{"compound": "TlFeB2O6", "space_group": "No. 148", "system": "in the unit cell of InFeB2O6", "method": "DFT-PBEsol", "lowest optical phonon at the zone centre (negative if imaginary) [cm⁻¹]": 135.7}
{"compound": "NaCl-type BaO", "system": "uniaxially strained by +2.4% along [001], zero transverse strain", "method": "HSE06+BSE", "refractive index at 589 nm with excitons": 2.153, "measured": "unstrained BaO (rock-salt, Fm-3m): refractive index = 1.98 (at 589 nm)"}
{"compound": "W2IrPt", "space_group": "P4/mmm", "method": "PET-OMat-S (machine-learned potential)", "shear modulus (Hill average) [GPa]": 161.1, "Young's modulus (Hill average) [GPa]": 409.6, "energy relative to the Pmm2 structure [meV/atom]": 32.73, "Poisson's ratio (Hill average)": 0.271, "longitudinal speed of sound in a polycrystal [km/s]": 5.019, "transverse speed of sound in a polycrystal [km/s]": 2.812}
{"compound": "HfCu3Se3S", "space_group": "R3m", "method": "PET-MAD-S 1.6 (machine-learned potential)", "bulk modulus [GPa]": 32}
{"compound": "corundum-type In2O3", "space_group": "No. 167", "system": "biaxial ε∥ = -1.5%, (11-20) plane", "method": "DD-RSH-CAM+SOC", "calculated band gap [eV]": 3.88, "measured": "unstrained In2O3 (corundum (α), R-3c): optical gap = 3.7 eV"}
{"compound": "GeSiC2", "space_group": "No. 160", "system": "+0.5% strain applied along the [0001] axis", "method": "SOGGA11", "volume [Å³ per atom]": 11.5}
{"compound": "Ir4SbAs3Se4", "space_group": "R3", "method": "N12", "mean electronic relative permittivity": 17.60, "long-wavelength refractive index (mean over directions)": 4.196}
{"compound": "NaSrSb", "space_group": "No. 216", "method": "DFT (r2SCAN)", "remark": "doubtful", "hole mass (harmonic mean over directions) [m_e]": 3.299}
{"compound": "In3Ga3AlP7", "space_group": "R3m", "method": "PET-MAD-S 1.6 (machine-learned potential)", "volume [Å³ per atom]": 22.6}
{"compound": "BiCuO2", "space_group": "No. 194", "method": "DFT (r2SCAN)", "formation energy [eV per atom]": -0.87}
{"compound": "CdHg2S3", "space_group": "Cmc21", "method": "AM05", "formation energy [eV per atom]": -0.49}
{"compound": "CuCdZnO3", "space_group": "No. 164", "method": "DFT (LDA)", "calculated band gap [eV]": 0.00}
{"compound": "CaAuSi", "space_group": "No. 129", "method": "MACE-MPA-0 (machine-learned potential)", "formation energy [eV per atom]": -0.50}
{"compound": "MgZnSe2", "space_group": "No. 160", "method": "hybrid DFT (HSE06)", "calculated band gap [eV]": 2.74}
{"compound": "Sr2YAgSe4", "space_group": "No. 10", "method": "hybrid DFT (HSE06)", "density [g/cm³]": 5.224, "mean distance to the nearest neighbour [Å]": 2.946, "lattice constant a [Å]": 7.329, "lattice constant b [Å]": 4.277, "lattice constant c [Å]": 7.409, "β of the conventional cell [°]": 109.7}
{"compound": "Hg6S2Te3Se", "space_group": "No. 1", "method": "SCAN", "calculated band gap [eV]": 0.00}
{"compound": "Ir", "space_group": "No. 166", "method": "DFT-PBEsol", "density of states within about 0.2 eV of the Fermi level [states/eV per atom]": 1.041, "mean Fermi velocity [10⁵ m/s]": 5.491, "Drude plasma energy (mean over directions) [eV]": 8.441, "Drude plasma energy (in the basal plane) [eV]": 8.867, "Drude plasma energy (along c) [eV]": 7.518, "resistivity times mean free path, ρλ (mean over directions) [10⁻¹⁶ Ω m²]": 4.596, "measured": "Ir (Fm-3m): product of resistivity and mean free path = 3.8 10⁻¹⁶ Ω m² (film, 295 K, by Fuchs' model, Fuchs-Sondheimer fit of resistivity against thickness)"}
{"compound": "LaCO3F", "space_group": "P-62m", "system": "+3.6% shear strain between [0001] and [11-20]", "method": "DFT-PBEsol", "static dielectric constant": 14.2}
{"compound": "Ga2TeSe", "space_group": "No. 187", "system": "-2.4% strain applied along the [11-20] axis", "method": "GW (G0W0@r²SCAN)", "calculated smallest direct gap [eV]": 1.572, "measured": "GaTe0.5Se0.5 (alloy, monoclinic, C2/m): band gap = 1.8 eV (nanostructure, photoluminescence)"}
{"compound": "Ba2SSe", "space_group": "No. 166", "method": "DFT-PBEsol", "remark": "without LO-TO splitting", "highest zone-center phonon frequency [cm⁻¹]": 187}
{"compound": "Ni6InSb", "space_group": "No. 187", "method": "SevenNet-l3i5 (machine-learned potential)", "formation energy [eV per atom]": -0.14}
{"compound": "InMnSn", "space_group": "No. 129", "method": "BEEF-vdW", "volume [Å³ per atom]": 22.6}
{"compound": "TiVGaAl", "space_group": "No. 47", "method": "MACE-MPA-0 (machine-learned potential)", "bulk modulus [GPa]": 135}
{"compound": "half-Heusler LiCaP", "space_group": "No. 216", "method": "DFT (LDA)", "formation energy [eV per atom]": -1.01}